DFT results

| compound | symmetry | functional | result | experiment |
|---|---|---|---|---|
| A15 Fe | - | r²SCAN | bulk modulus K 166 GPa | Fe (alpha (bcc), Im-3m): bulk modulus = 164 GPa (powder, 298 K, X-ray diffraction in diamond anvil cell) |
| TiVWCo9 | R3m | PBEsol | volume per atom 10.8 A^3/atom | - |